DFT results

[HSE06@PBE] GaAl5P6 (Cm): theoretical VBM–CBM gap = 2.30 eV
[PBE] Hg2Zn2S3Se (P3m1), -1.2% biaxial strain in the (11-20) plane: strain perpendicular to the (11-20) plane = 1.282 %
[PBE+D3(BJ)] ordered InTe0.5Se0.5 (R3m): ΔH_f = -0.36 eV atom⁻¹
[PBEsol] HfNb2N3 (C2/m), cell parameters taken from TaNb2N3: DOS within ~0.4 eV of E_F = 0.377 states/eV per atom
[PBE+D3(BJ)] AsPN2I4 (Cm): ΔH_f = -0.06 eV atom⁻¹
[PET-OMAD-S (machine-learned potential)] HfTi2NbSi8 (Pm): shear modulus (VRH average) = 92.88 GPa, modulus of elasticity (Hill average) = 227.5 GPa, VRH Poisson's ratio = 0.225, v_L (polycrystal) = 6.824 km s⁻¹, shear sound speed (polycrystalline) = 4.066 km s⁻¹, θ_D from elastic constants = 548.5 K
[PBEsol] wurtzite ZnTe: theoretical minimum direct band gap = 1.063 eV; vs experiment: ZnTe (P63mc): band gap = 2.3 eV (nanostructure, micro-photoluminescence of single nanowires at room temperature)
[PBEsol] In2GaBN4 (Pm): conduction-band effective mass = 0.14 m₀
[r²SCAN] Ca2NiAs2O8 (C2/m): total magnetic moment per atom = 0.00 μB per atom
[HSE06@PBE] ordered AgCl0.6I0.4 (Immm), biaxially strained by +1% in the (001) plane: theoretical VBM–CBM gap = 1.87 eV
[PBE] HfSiC2 (P63mc) (remark: doubtful): static ε_r = 18.4
[CHGNet 0.3.0+D3(BJ) (machine-learned potential)] HfPtS4 (P2/m), +1.5% biaxial strain in the (100) plane (remark: doubtful: it relaxed to a cell whose proportions differ from the given one's by over 8%): strain energy = 2.657 meV per atom, average in-plane stress (σ_xx + σ_yy)/2 (tensile > 0) = 1.379 GPa
[LDA] Si2GeSn (P-4m2), +2.4% biaxial strain in the (001) plane: lowest q = 0 optical phonon frequency ν_opt (minus sign if imaginary) = 78.42 cm^-1
[PBE] Sb2Te3, sheet, +1.6% uniaxial strain along a shortest lattice vector: strain energy = 1.351 meV per atom, uniaxial stress (tension positive) = 0.856 N/m
[PBEsol] MoReS6 (P4/m), at a pressure of 4 GPa: DOS within ~0.2 eV of E_F = 0.350 states/eV per atom
[PBE] ordered Cd1.5Zn1.5CTe (Cmm2), biaxially strained by +1.2% in the (001) plane: theoretical VBM–CBM gap = 0.00 eV